Formula	Symmetry	System	experimental value	Method	Bulk modulus [GPa]
In2GaAs3	P3m1	-	-	r²SCAN	60
Ge6Si5C	P3m1	-	-	SevenNet-0 (machine-learned potential)	71
ordered Ga$_{0.8}$Al$_{0.2}$P	R3m, No. 160	-	-	PET-OMat-S+D3(BJ) (machine-learned potential)	83
In5Ga3Te8	P3m1	-	-	MACE-MPA-0+D3(BJ) (machine-learned potential)	21
RuCoNi	Cm, No. 8	-	-	SevenNet-0 (machine-learned potential)	227
ScBiAlInO6	R3	-	-	SevenNet-0 (machine-learned potential)	118
KCu$_4$In$_6$	P-6m2, No. 187	-	-	LDA	74
LiCrAsI	P3m1, No. 156	-	-	MACE-MPA-0 (machine-learned potential)	35
RhCo	P-3m1	-	-	SevenNet-0 (machine-learned potential)	216
KTlI$_2$	P4/mmm, No. 123	-	-	PBE	14
ordered RbI$_{0.5}$Br$_{0.5}$	P4/mmm, No. 123	-	-	PBE+D3	13
HfSSe	P3m1, No. 156	-	-	rev-vdW-DF2	36
ordered Ge$_{0.25}$Si$_{0.75}$C	P3m1, No. 156	at the lattice parameters of SnSi$_3$C$_4$	-	PET-OMat-S+D3(BJ) (machine-learned potential)	137
L12 NbRu3	Pm-3m	-	-	r²SCAN	285
GaAlNP	P3m1, No. 156	-	-	PBEsol	119
WSeO$_6$	P2$_1$, No. 4	-	-	PET-OMat-S (machine-learned potential)	69
Rb$_2$TaNbS$_6$	Fm-3m, No. 225	-	-	PET-MAD-S 1.6+D3(BJ) (machine-learned potential)	83
Ga$_5$NP$_3$As	Imm2, No. 44	-	-	GFN1-xTB (tight binding)	69
CdGeN2	P3m1	-	-	MACE-MPA-0 (machine-learned potential)	118
LaZnFeO4	R3m	-	-	PET-OMat-S (machine-learned potential)	125
Sc$_5$AlN$_6$	Cm, No. 8	-	-	PBEsol	174
ordered ZrGa$_{1.5}$Al$_{1.5}$	I-4m2, No. 119	-	-	PET-OMAD-S (machine-learned potential)	97
Mg$_3$Ag$_2$S$_4$	P-43m, No. 215	-	-	PBEsol	58
Sn$_3$As$_4$	P6$_3$/m, No. 176	-	-	PET-MAD-S 1.6 (machine-learned potential)	36
spinel zinc indate	-	-	-	SevenNet-l3i5 (machine-learned potential)	141
Co5Ru3	P-6m2	-	-	PET-OMat-S (machine-learned potential)	217
Sr$_2$TiNbO$_6$	P4/mmm, No. 123	-	-	PBEsol	186
YPt$_3$B	R-3m, No. 166	-	YPt3B (P4mm): bulk modulus = 185 GPa (synchrotron powder XRD in a diamond anvil cell with He)	PBEsol	193
MoTi3Nb2N6	P4/mmm	-	-	PET-OMat-S (machine-learned potential)	277
SbAlAs$_2$	P3m1, No. 156	-	-	PBE	42
HgF2	Fm-3m	on the lattice of CdF2	HgF2 (Fm-3m): bulk modulus = 94.4 GPa (powder, high-pressure X-ray diffraction)	PBE	131
w-boron nitride	-	-	bulk modulus = 375 GPa (wurtzite)	PBEsol	387